DFT results

Compound  Symmetry  System  Functional  Remark  Result  observed
Mo₂RuNi  Pmm2  -  PBEsol  -  density of states within about 0.2 eV of the Fermi level 0.997 states/eV per atom; mean Fermi velocity 3.509 10⁵ m/s; shear modulus (Hill average) 108.7 GPa; Young's modulus (Hill average) 289.1 GPa; Drude plasma energy (mean over directions) 5.566 eV; resistivity times mean free path, ρλ (mean over directions) 6.848 10⁻¹⁶ Ω m²  -
K₂Tl₃InI₆  C2  -  PET-OMAD-S (machine-learned potential)  -  formation energy -1.0 eV/atom  -
SrCaSc₂P₂O₂  Pm  -  MACE-MPA-0+D3(BJ) (machine-learned potential)  doubtful: it relaxed to a cell whose proportions differ from the given one's by over 8%  volume 22 Å³/atom  -
CaIn₂Te₄  Cccm  -  PET-OMAD-S (machine-learned potential)  -  shear modulus (Hill average) 12.98 GPa; Young's modulus (Hill average) 33.48 GPa; Poisson's ratio (Hill average) 0.290; longitudinal speed of sound in a polycrystal 2.790 km/s; transverse speed of sound in a polycrystal 1.518 km/s; elastic Debye temperature 157.4 K  -
CaLa2Li3  P4/mmm  -  HISS  -  calculated band gap 0.0 eV  -
1T-TiTe₂  -  -  LDA  without LO-TO splitting  highest zone-center phonon 278 cm-1  -
NaAlSe₂  C2/c  +1.6% isotropic strain within the (001) plane  GLLB-SC  -  calculated band gap 5.1 eV  -
Cu₂SiTe₃  Cm  -  HSE06  -  volume 26 Å³/atom  -
HgInPTe  R3m  -  PBEsol  -  volume 29 Å³/atom  -
ordered Mg₀.₅Zn₁.₅Ag  P6/mmm  -  PBEsol  -  elastic constant C33 181.0 GPa; elastic constant C44 36.28 GPa; Drude plasma energy (mean over directions) 6.790 eV; Drude plasma energy (in the basal plane) 6.423 eV; Drude plasma energy (along c) 7.470 eV; resistivity times mean free path, ρλ (mean over directions) 11.20 10⁻¹⁶ Ω m²  -
CsKSb₂SSe₃  P1  -2.25% isotropic strain within the (001) plane  r2SCAN  -  longest distance from Cs to its first shell of neighbours 3.740 Å; strain normal to the (001) plane 1.063 %  -
LaCuS2  P3m1  +1.5% shear strain between [0001] and [1-100]  HISS  -  lowest optical phonon at the zone centre (negative if imaginary) 28.44 cm⁻¹  -
SrCa₂SSe₂  Immm  -1.2% isotropic strain within the (001) plane  r2SCAN  -  longest distance from S to its first shell of neighbours 2.951 Å; strain normal to the (001) plane 0.751 %  -
TiIr  Cmmm  -  PBEsol  -  volume 15 Å³/atom  TiIr (P4/mmm): volume 15.21 Å³/atom (diffraction)
Ag₃PS₄  Pmn2₁  (100) plane strained biaxially by +1%, remaining dimensions unchanged  HSE06  -  calculated band gap 2.2 eV  unstrained Ag3PS4 (Pmn21): band gap 2.43 eV (powder, diffuse reflectance)
TaFeAuAl  F4̄3m  -  revTPSS  not the ground state  calculated band gap 0.0 eV  -